{"formula": "tetragonal RbSnBr2I", "sg": "P4/mmm, #123", "xc": "GGA-PBE", "remark": "without LO-TO splitting", "highest zone-center phonon frequency [cm-1]": 57}
{"formula": "hexagonal HfGa", "sg": "P-6m2, #187", "measured": "HfGa (Pbcm): volume 18.35 Å³/atom (diffraction)", "xc": "GGA-PBEsol", "volume [Å³/atom]": 19}
{"formula": "AgIn", "sg": "P4/mmm", "case": "+3.6% biaxial strain in the (001) plane", "xc": "r²SCAN+D4", "remark": "doubtful", "mean Fermi velocity [10⁵ m/s]": 11.72, "energy relative to the unstrained cell [meV/atom]": 14.57}
{"formula": "orthorhombic HfWO5", "sg": "Pmn2_1, #31", "case": "+2% equibiaxial strain in (010)", "xc": "GGA-PBE", "longest distance from Hf to its first shell of neighbours [Å]": 2.244, "strain normal to the (010) plane [%]": -1.040}
{"formula": "monoclinic Ag3Cu3Sn2", "sg": "Pm, #6", "case": "+2.4% equibiaxial strain in (001)", "xc": "PET-MAD-S 1.6 (machine-learned potential)", "energy relative to the unstrained cell [meV/atom]": 3.268, "mean in-plane stress, positive in tension [GPa]": 1.447}
{"formula": "Ru2NbCN2", "sg": "Pm", "xc": "GGA-PBEsol", "formation energy [eV/atom]": 0.0}
{"formula": "KBiHf2O6", "sg": "Amm2", "case": "at 8 GPa", "xc": "GW (G0W0@PBE)", "calculated smallest direct gap [eV]": 5.372}
{"formula": "trirutile-type magnesium ditantalate", "case": "P = 4 GPa", "xc": "revPBE", "mean electron effective mass [m_e]": 1.76}
{"formula": "hexagonal ZrVN2", "sg": "P-6m2, #187", "xc": "AM05", "volume [Å³/atom]": 10}
{"formula": "rhombohedral potassium lutetium sulfide", "sg": "R-3m, #166", "case": "P = 0.5 GPa", "measured": "KLuS2 (R-3m) at ambient pressure: volume 24.61 Å³/atom (301 K, diffraction)", "xc": "r²SCAN", "volume [Å³/atom]": 25}
{"formula": "orthorhombic InAl2As3", "sg": "C222, #21", "case": "uniaxial [010] strain of +1.6%", "xc": "MACE-MPA-0+D3(BJ) (machine-learned potential)", "energy relative to the unstrained cell [meV/atom]": 0.819, "uniaxial stress, positive in tension [GPa]": 0.683}
{"formula": "trigonal tellurium", "case": "-1.5% equibiaxial strain in (11-20)", "measured": "unstrained Te (P3121): volume 33.99 Å³/atom (diffraction)", "xc": "PBE+D3(BJ)", "volume [Å³/atom]": 31}